DFT results

r2SCAN predicts that Ni2AuCu (Cmmm, no. 65) has a magnetic moment of 0.3 μB per atom.
MACE-MPA-0 (machine-learned potential) gives NaICl2 (C2/c, no. 15) (under biaxial strain of +2% in the (001) plane) (remark: without LO-TO splitting) a highest zone-center phonon of 272 cm⁻¹.
LDA+U predicts that CoNiTe2O2 (P4mm) (-2.4% biaxial strain in the (001) plane) has a density of states within about 0.2 eV of the Fermi level of 0.601 states/eV per atom, a spin polarisation near the Fermi level of 17.52 % and a largest spin moment on one atom of 2.004 μB.
r2SCAN gives TaW3 (Immm, no. 71) (under biaxial strain of +1% in the (001) plane) (remark: without LO-TO splitting) a highest zone-center phonon of 212 cm⁻¹.
BEEF-vdW predicts that TiInSeS (R3m) (on the lattice of ZrInSeS) has a density of states within about 0.2 eV of the Fermi level of 0.901 states/eV per atom and a mean Fermi velocity of 2.594 10⁵ m/s.
PBE0-1/3 gives silicon ditelluride (SiTe2) (I-42d, no. 122) a calculated band gap of 2.8 eV.
In the lab, LiI (Fm-3m) shows a volume of 27.00 Å³/atom (diffraction). r2SCAN gives lithium iodide (LiI) (P63mc, no. 186) a volume of 33 Å³ per atom.
r2SCAN+rVV10 predicts that MnCoB (Ima2, no. 46) (remark: doubtful: the cell and its end members may not have kept one structure) has an energy of mixing from Mn2B and Co2B in the I4/mcm structure of -128.0 meV/atom.
HSE06 gives BaBi2Al2O7 (R32, no. 155) (under biaxial strain of +1.5% in the (0001) plane) (remark: without LO-TO splitting) a highest zone-center phonon of 945 cm⁻¹.
PET-OMat-S (machine-learned potential) predicts that SrSn2Ge2 (P-3m1, no. 164) (remark: without LO-TO splitting) has a highest zone-center phonon of 179 cm⁻¹.
r2SCAN predicts that SrMgZn (P4/nmm) has a density of states within about 0.2 eV of the Fermi level of 0.651 states/eV per atom, a Drude plasma energy (mean over directions) of 5.008 eV, a Drude plasma energy (in the basal plane) of 5.864 eV, a Drude plasma energy (along c) of 2.546 eV, a resistivity times mean free path, ρλ (mean over directions) of 13.39 10⁻¹⁶ Ω m² and a resistivity times mean free path, ρλ (in the basal plane) of 9.758 10⁻¹⁶ Ω m².
SevenNet-l3i5 (machine-learned potential) predicts that Eu2O2Se (P-3m1, no. 164) (-3% [11-20] uniaxial strain) has a lowest optical phonon at the zone centre (negative if imaginary) of 88.54 cm⁻¹.
HSE06 gives Ca3W2N6 (I4/mmm) a density of states within about 0.4 eV of the Fermi level of 0.056 states/eV per atom.
HSE06 gives L12 NiAu3 (Pm-3m, no. 221) (remark: without LO-TO splitting) a highest zone-center phonon of 167 cm⁻¹.
HISS predicts that LuSi (Cmcm) (on the lattice of HfSi) has a lowest optical phonon at the zone centre (negative if imaginary) of 141.2 cm⁻¹.
AM05 predicts that SnZrCl6 (R-3, no. 148) has a formation energy of -1.4 eV per atom.